Calculated properties

GGA-PBEsol run on layered Li2MnO3 [C2/m], -0.75% uniaxial strain along [100] (remark: not the ground state) finished: largest atomic spin magnetic moment = 2.409 μB, energy relative to the unstrained structure = 0.391 meV atom⁻¹, uniaxial stress (tension positive) = -2.064 GPa [measured: Li2MnO3 (C2/m): ordered moment 2.29 μB (for Mn, roughly, at 10 K, by neutron diffraction, on a single crystal)]
rev-vdW-DF2 run on FeB2N3 [R32] finished: largest atomic spin magnetic moment = 0.693 μB
WC run on MnGeS2 [Pmmm] finished: largest atomic spin magnetic moment = 3.990 μB
GGA-PBE run on CaNiAs [I41md] finished: largest atomic spin magnetic moment = 0.000 μB
HSEsol run on CoVS2Br2, 2D sheet, biaxial strain ε∥ = +2.25% (remark: doubtful: the run may have ended in a false, metastable or unconverged electronic or spin state) finished: largest atomic spin magnetic moment = 1.852 μB
GGA-PBEsol run on Sr2MnFeO6 [P4/mmm], under biaxial strain of +0.75% in the (001) plane finished: largest atomic spin magnetic moment = 2.807 μB, energy relative to the unstrained structure = 1.071 meV atom⁻¹, mean in-plane stress σ∥ (positive = tensile) = 2.478 GPa
PBE+U run on Li2Ba3V4O13 [I4/mmm] finished: largest atomic spin magnetic moment = 0.910 μB
HSEsol run on La2FeGaO6 [P4/mmm] (remark: doubtful) finished: largest atomic spin magnetic moment = 1.736 μB
r2SCAN meta-GGA run on Cs2RbNi3F9 [P63/mmc] finished: largest atomic spin magnetic moment = 1.740 μB
PBE+U run on Gd3Ni7P4 [C2/m] finished: largest atomic spin magnetic moment = 6.890 μB
r2SCAN meta-GGA run on La2FeAlO6 [P4/mmm], pressurized to 20 GPa (remark: doubtful) finished: largest atomic spin magnetic moment = 2.149 μB
GGA-PBEsol run on CrScF5 [Immm] finished: largest atomic spin magnetic moment = 3.471 μB
PBE0 run on KFeCl4 [P21/c], spin-polarized, FM finished: largest atomic spin magnetic moment = 3.913 μB
GGA-PBE run on CdCuAl4O8 [F-43m] finished: largest atomic spin magnetic moment = 0.597 μB
PBE+U run on Sr2FeNiO5 [Fmm2] finished: largest atomic spin magnetic moment = 4.180 μB
r2SCAN meta-GGA run on CrMn2PO7 [Cm] finished: largest atomic spin magnetic moment = 4.250 μB
PBE+U run on PbV2F8 [I4/mmm] finished: largest atomic spin magnetic moment = 1.930 μB
r2SCAN+rVV10 run on FeLa2BiO6 [R-3] finished: largest atomic spin magnetic moment = 4.087 μB
GGA-PBE run on SrFe5P3 [Cmcm] finished: largest atomic spin magnetic moment = 2.360 μB
GGA-PBE run on Fe2Zn2C [Cmcm] finished: largest atomic spin magnetic moment = 1.250 μB
r2SCAN meta-GGA run on Na3V2FeO6 [C2/m] finished: largest atomic spin magnetic moment = 4.060 μB
LDA+U run on BaFe2P2O8 [P-1], +2.4% strain applied along the [010] axis finished: largest atomic spin magnetic moment = 3.650 μB [measured: unstrained BaFe2P2O8 (R-3): ordered moment 5 μB (for Fe, powder neutron diffraction)]
r2SCAN meta-GGA run on Li2MnCr3O8 [P63mc] finished: largest atomic spin magnetic moment = 3.212 μB
r2SCAN meta-GGA run on Tl4MnInF9 [Pmc21] finished: largest atomic spin magnetic moment = 4.610 μB
PBE+U run on Na6Mn2O7 [Pc] finished: largest atomic spin magnetic moment = 3.640 μB
r2SCAN meta-GGA run on Sr2MnO3 [C2/c] finished: largest atomic spin magnetic moment = 4.210 μB
rVV10 run on Sn2Re2SeTe7 [P3m1] (remark: doubtful) finished: largest atomic spin magnetic moment = 0.266 μB
HSE06 hybrid DFT run on CrN [I4/mmm] finished: largest atomic spin magnetic moment = 2.676 μB [measured: CrN (NaCl type): ordered moment 2.4 μB (for Cr, low temperature, neutron diffraction)]
HSE06 hybrid DFT run on Sr2TiRuO6 [I4/m] finished: largest atomic spin magnetic moment = 1.498 μB
revPBE run on NiTiCl6 [R3], -1.5% biaxial strain in the (0001) plane finished: largest atomic spin magnetic moment = 1.417 μB
GGA-PBE run on CdMnS2 [P3m1] (remark: not the ground state) finished: largest atomic spin magnetic moment = 4.238 μB
r2SCAN meta-GGA run on RbVRe2O8 [P-3m1] finished: largest atomic spin magnetic moment = 2.300 μB